Calculated properties

CdMgZn2O4 (space group Amm2) was studied in PBEsol, where its cell volume per atom equals 13.5 Å³ per atom.
the ordered InSb0.5As0.5(100) surface (space group P-4m2) (11.4 Å film) was studied in optB88-vdW (remark: doubtful: it includes the strain energy of another functional's geometry), where its surface energy equals 0.53 J m-2.
the tetragonal WSi2(101) surface (14.8 Å film) was studied in LDA, where its calculated energy band gap equals 0.00 eV. Experiment gives WSi2 (hexagonal, P6222) a band gap of 0.4 eV (film, thermal gap from intrinsic region above 800 K, metastable phase, sheet resistivity vs temperature).
the tetragonal MoB(110) surface (4.4 Å film) was studied in r²SCAN, where its electronic density of states near the Fermi level (within about 0.4 eV) equals 0.458 states/eV per atom.
A sheet of In2TeSe (space group Cm) (2 layers) was studied in rev-vdW-DF2, where its electron affinity equals 4.68 eV.
Within HSE06@PBE, the GaBNP(11-20) surface (space group R3m) (9.6 Å film) is found to have a VBM depth below vacuum of 5.59 eV.
Within SevenNet-l3i5 (machine-learned potential), a neutral Mg vacancy (site 3 of 4) in MgZnO2 (space group Cm) (32-atom cell, from the pure elements) is found to have an E_f of 7.85 eV.
Rb2SnBr4Cl2 (space group I4/mmm) was studied in HSE06@PBE, where its calculated energy band gap equals 2.46 eV.
Within LDA, a sheet of HfZrSnSe6 (space group Cm) (1 layer) (remark: doubtful: it includes the strain energy of another functional's geometry) is found to have a formation energy per atom of -0.95 eV per atom.
Within PBE, the (10-10) surface of HfZrN2 (space group R-3m) (5.5 Å film) is found to have a work function Φ of 3.41 eV.
Within PBEsol, the Ni2MnIn(110) surface (space group Fm-3m) (6.4 Å film) (remark: doubtful: it includes the strain energy of another functional's geometry) is found to have a surface energy of 1.91 J m-2.
Within PBEsol, TaVC2 (space group R-3m) is found to have a lattice parameter a of 3.049 Å and a cell parameter along the c axis of 14.74 Å.
Within PBEsol, the vacancy-ordered double perovskite Cs2SnBr6(111) surface (18.7 Å film) is found to have a VBM depth below vacuum of 6.24 eV.
The (11-20) surface of BeSnAs2 (space group R3m) (4.0 Å film) was studied in HSE06, where its VBM depth below vacuum equals 5.62 eV.
AgCuIn4 (space group I422) was studied in r²SCAN, where its electronic density of states near the Fermi level (within about 0.4 eV) equals 0.384 states/eV per atom.
Within PBE, the (001) surface of BaNi2As2 (space group C2/m) (11.7 Å film) is found to have a work function Φ of 4.13 eV.
Within LDA, a sheet of Bi2SeTe2 (space group R3m) (1 layer) (remark: doubtful) is found to have an electron affinity of 5.13 eV.
the tetragonal SrMoO4(001) surface (9.1 Å film) was studied in PBE, where its VBM depth below vacuum equals 7.20 eV.
Within PBE+U, cubic SrTiO3 (space group Pm-3m) is found to have a cell volume per atom of 12.5 Å³ per atom. Experiment gives it a volume of 11.85 Å³/atom (diffraction).
Within PBE, MnFe2Ni (space group Pmmm) (remark: doubtful) is found to have an electronic density of states near the Fermi level (within about 0.2 eV) of 0.926 states/eV per atom, an average Fermi velocity of 2.940 10⁵ m/s, a spin polarization near the Fermi level of -14.72 % and a maximum local spin moment of 2.185 μ_B.
Within rev-vdW-DF2, a neutral Ge(Te) center (next to 6 Ge) in ScGe2SbTe5 (space group P3m1) (36-atom cell, from the pure elements) is found to have an E_f of 1.62 eV.
Sc2AlGaO6 (space group R3) was studied in r²SCAN, where its calculated energy band gap equals 5.46 eV.
Within PBE, a neutral Ga(Al) center in In2GaAlO6 (space group R3) (40-atom cell, from the pure elements) is found to have an E_f of 2.91 eV.
hübnerite (MnWO4) was studied in r²SCAN, where its maximum local spin moment equals 4.424 μ_B. In the lab, MnWO4 (P2/c) shows an ordered moment of 4.5 μB (wolframite, monoclinic P2/c, for Mn, 9 K, neutron diffraction).